DFT results

formula & space group & system & functional & remark & result & experiment \\
\hline
Sr3VPO8 & R3m & - & HSE06 hybrid DFT & - & c13 57.39 GPa; c33 190.8 GPa; c44 32.81 GPa; ν_H 0.312; longitudinal wave velocity of the polycrystalline aggregate 5.540 km s⁻¹; polycrystalline shear wave velocity 2.895 km s⁻¹ & - \\
K2FrI2Cl & Cm, #8 & - & GGA-PBEsol & doubtful & direction-averaged hole mass m_h (harmonic mean) 1.646 m0 & - \\
AlMgZr2 & Pmmm, #47 & - & r2SCAN meta-GGA & - & bulk resistivity at room temperature 36 μΩ cm & - \\
Mo5Ta & P2/m, #10 & -1% uniaxial strain along [100] & WC & - & volume 16 Å³ per atom & - \\
As2Te2Se & Immm, #71 & - & vdW-DF-cx & - & volume 26 Å³ per atom & - \\
rock-salt HfC & Fm-3m, #225 & +2% biaxial strain in the (111) plane & HISS+SOC & - & calculated band gap 0.0 eV & - \\
AgGa2AsTe2 & I-4m2 & - & HSE06 hybrid DFT & - & calculated band gap 0.7 eV & - \\
ZnCd3HgTe5 & R3m, #160 & - & PET-OMat-S (machine-learned potential) & - & c44 12.97 GPa; ν_H 0.318; longitudinal wave velocity of the polycrystalline aggregate 3.041 km s⁻¹; polycrystalline shear wave velocity 1.571 km s⁻¹; Θ_D (elastic) 159.9 K & - \\
SiO2 & C222_1, #20 & - & PET-MAD-S 1.6 (machine-learned potential) & - & volume 15 Å³ per atom & volume = 15.08 Å³/atom (diffraction) \\
ordered Mg0.2Cd0.8Te & I-4, #82 & - & HSE06 hybrid DFT & - & calculated minimum direct band gap 1.855 eV; direction-averaged hole mass m_h (harmonic mean) 0.268 m0 & - \\
RbO3 & P2_1, #4 & - & r2SCAN meta-GGA & - & volume 17 Å³ per atom & - \\
α-InCuSe2 & - & at 1 GPa & GGA-PBEsol & - & lowest optical-branch frequency at the BZ center (negative for an imaginary mode) 54.29 cm^-1; direction-averaged lattice contribution to the thermal conductivity at room temperature 7.714 W/m·K; 300 K lattice thermal conductivity (LTC) transverse to the c axis 7.716 W/m·K; c-axis component of the lattice thermal conductivity tensor at room temperature 7.710 W/m·K; direction-averaged lattice contribution to the thermal conductivity at room temperature with every element isotopically pure 7.790 W/m·K & InCuSe2 (I-42d) at ambient pressure: thermal conductivity = 0.086 W/(cm K), or 8.6 W/(m K) (273 K); InCuSe2 (chalcopyrite, I-42d) at ambient pressure: thermal conductivity = 0.086 W/(cm K), thermal conductivity = 3.7 W/(m K) (300 K) \\
Y2Ti2GeSi & P4mm & - & PET-OMat-S (machine-learned potential) & - & c44 48.76 GPa; ν_H 0.264; longitudinal wave velocity of the polycrystalline aggregate 5.397 km s⁻¹; polycrystalline shear wave velocity 3.056 km s⁻¹; Θ_D (elastic) 367.7 K & - \\
AlGa2As3 & C222, #21 & - & GGA-PBEsol & - & electron band mass 0.06 m0 & - \\
V2CAsP & P2/m, #10 & - & LDA (VWN) & - & calculated band gap 0.0 eV & - \\
Sn3Pb3Se2Te4 & C2/m, #12 & +3% biaxial strain in the (010) plane & r2SCAN meta-GGA & - & volume 33 Å³ per atom & - \\
Mg2BaO3 & Immm, #71 & - & MS1 & - & volume 13 Å³ per atom & - \\
C2Cl4S2 & P2_1/c, #14 & at 1.5 GPa & HSE06+D3(BJ) & - & calculated band gap 4.2 eV & - \\
CuPt4 & I4/mmm, #139 & - & EAM (force field) & - & lowest optical-branch frequency at the BZ center (negative for an imaginary mode) 64.92 cm^-1 & - \\
MnTe2 & P6_3/mmc, #194 & - & LDA (VWN) & not the ground state & total magnetic moment per atom 1.0 μ_B/atom & - \\
β-Mo2HfO8 & C2/c, #15 & +2% biaxial strain in the (001) plane & HSE06 hybrid DFT & - & calculated band gap 4.4 eV & - \\
V3NbCN3 & P3m1, #156 & on the lattice of NbW3CN3 & GGA-PBEsol & - & phonon resistivity ρ_ph perpendicular to c at room temperature 32.95 μΩ cm; ρ_ph(300 K) along c 274.9 μΩ cm; total EPC strength λ 0.321; electronic mean free path at room temperature 3.912 nm & - \\
trirutile Ta2ZnO6 & - & -1.5% uniaxial strain along [001] & r2SCAN meta-GGA & - & energy difference ΔE with respect to the unstrained lattice 2.412 meV/atom; tension-positive uniaxial stress -4.518 GPa & - \\
PdRuZr4 & P4/mmm, #123 & - & r2SCAN meta-GGA & - & volume 20 Å³ per atom & - \\